DFT results

Task: estimate the G0W0 with the Bethe-Salpeter equation (from r2SCAN) result for magnesium hafnate [R3̄].
Answer: calculated optical bandgap at the G0W0/BSE level 6.65 eV, lowest G₀W₀-BSE excitation energy at Q = 0 6.65 eV and calculated excitonic binding energy entering the optical bandgap 0.98 eV

Q: What does DFT (PBEsol) give for Ti2CdC [P63/mmc]?
A: The elastic shear modulus is 63 GPa and the elastic modulus (E) is 162 GPa.

Task: estimate the diffusion Monte Carlo on cohesion (with LDA's fixed nodes, against r2SCAN) result for Rb₂NaCO₃F [C2].
Answer: cohesive energy correction ΔE_coh from diffusion quantum Monte Carlo 0.05 eV per atom

Task: estimate the hybrid DFT (HSE06) result for CuYBaS₃ [Cmcm].
Answer: calculated direct band gap 2.37 eV and calculated electronic band gap Eg with SOC included 2.11 eV

Q: What does hybrid DFT (HSE06) give for KH₂PO₃S [Cm]?
A: The calculated direct band gap is 6.05 eV.

Q: What does DFT (r2SCAN) give for Ni₂SrAs₄ [Fddd]?
A: The magnetic moment per atom is 0.00 μB/atom.

Q: What does G0W0 from r2SCAN (with r2SCAN's spin-orbit coupling added) give for Cd₆Ba₁₁Sb₁₂ [C2/m]?
A: The calculated direct bandgap Eg,dir (G0W0 with SOC) is 0.68 eV and the calculated G0W0+SOC direct–fundamental gap difference is 0.00 eV.

Q: What does hybrid DFT (HSE06) give for alpha-germanium(II) telluride [R3m]?
A: The calculated direct band gap is 0.98 eV and the calculated electronic band gap Eg with SOC included is 0.70 eV.
In the lab, it shows an optical gap of 0.8 eV (crystalline, approximate absorption edge, probably Burstein-shifted above the true gap).

Q: What does DFT (r2SCAN) give for calcium iridate [Cmcm] (remark: the magnetic order is undecided)?
A: The largest local moment is 0.45 μ_B, the saturation magnetisation μ_0M_s is 0.21 T, the unsigned degree of spin polarisation at EF is 95 % and the energy by which FM order is favored over the best competing order is -2 meV per magnetic atom.
In the lab, it shows a saturation moment per atom of 0.008 μB (polycrystal, 5 K, SQUID magnetometry).

Q: What does DFT (r2SCAN) give for GaFe₁₀B₃ [Fm3̄m]?
A: The V/N is 10.8 A^3/atom.

Task: estimate the DFT (r2SCAN) result for Pd₇Mn₃ [C2/m].
Answer: V/N 14.9 A^3/atom

Q: What does DFT (r2SCAN) give for AlZnDy [P6₃/mmc]?
A: The ΔEf is -0.51 eV per atom.

Task: estimate the diffusion Monte Carlo on cohesion (with LDA's fixed nodes) result for monoclinic K2TeBr6 [P21/c].
Answer: diffusion Monte Carlo cohesive energy 2.53 eV per atom

Task: estimate the DFT (r2SCAN) result for Sn₅GaMn₆Zr(101̄0) surface [P6̄m2].
Answer: surface energy per unit area 1.04 J m-2

Q: What does r2SCAN+U give for RbBaMnO4 [Pnma] (remark: the magnetic order is undecided)?
A: The largest local moment is 1.53 μ_B, the saturation magnetisation μ_0M_s is 0.19 T and the energy by which FM order is favored over the best competing order is 0.0 meV per magnetic atom.

Q: What does r2SCAN+rVV10 give for LaP₃O₉·3H₂O [P6̄]?
A: The K0 is 49 GPa.

Q: What does r2SCAN+U+rVV10 give for AgCoPO4 [Pnma]?
A: The ΔEf is -1.70 eV per atom.

Task: estimate the r2SCAN, Reuss's bound at 300 K result for Ag₃LiO₂ [Ibam].
Answer: bulk modulus (Reuss bound) at room temperature calculated with r²SCAN 73.0 GPa

Q: What does vdW-DF-cx give for ErAsTe [Pnma]?
A: The V/N is 23.9 A^3/atom.
Measurements on it find a volume of 24.27 Å³/atom (153 K, diffraction).

Task: estimate the diffusion Monte Carlo on cohesion (with LDA's fixed nodes) result for rock-salt potassium iodide.
Answer: diffusion Monte Carlo cohesive energy 2.88 eV per atom
In experiments on it, the cohesive energy is 125.1 kcal/mol.

Q: What does r2SCAN+rVV10 give for Cr₂LaCaO₆ [Pmn2₁]?
A: The mass density is 5.72 g cm⁻³, the decomposition energy (negative if stable) is 3 meV atom⁻¹ and the cohesive energy Ec is 6.11 eV per atom.

Q: What does DFT (r2SCAN) give for tristrontium aluminate [P2₁/c]?
A: The V/N is 14.1 A^3/atom.

Task: estimate the DFT (r2SCAN) result for WFe15 [Pm-3m].
Answer: magnetic moment per atom 2.25 μB/atom

Task: estimate the r2SCAN+U result for Li2CeMnO4 [I-4m2].
Answer: V/N 11.4 A^3/atom

Task: estimate the DFT (r2SCAN) result for In₂TaTi₃N₂ [P3m1].
Answer: mass density 8.35 g cm⁻³, decomposition energy (negative if stable) 43 meV atom⁻¹, cohesive energy Ec 5.61 eV per atom and Fermi-level density of states 0.52 per eV per atom

Q: What does G0W0 from r2SCAN (with r2SCAN's spin-orbit coupling added) give for SrBi2O6 [P-31m]?
A: The calculated direct bandgap Eg,dir (G0W0 with SOC) is 3.33 eV and the calculated G0W0+SOC direct–fundamental gap difference is 0.21 eV.

Task: estimate the G0W0 with spin-orbit coupling result for Cd₂Si₂SbP₃ [C2].
Answer: calculated energy band gap 1.53 eV

Task: estimate the DFT (r2SCAN) result for NiTa [R3̄m] (remark: the magnetic order is undecided).
Answer: magnetic moment per atom 0.13 μB/atom

Q: What does DFT (r2SCAN) give for the (100) facet of pretulite (scandium(III) phosphate)?
A: The ionization potential is 7.93 eV.

Task: estimate the DFT (r2SCAN) result for Ru₂Mg₂O₇ [I4₁22].
Answer: ΔEf -1.68 eV per atom

Task: estimate the DFT (r2SCAN) result for Tl2HgSiSe4 [I-42m].
Answer: ΔEf -0.48 eV per atom

Task: estimate the DFT (r2SCAN) result for CaCu2Se2 [P-3m1].
Answer: ΔEf -0.97 eV per atom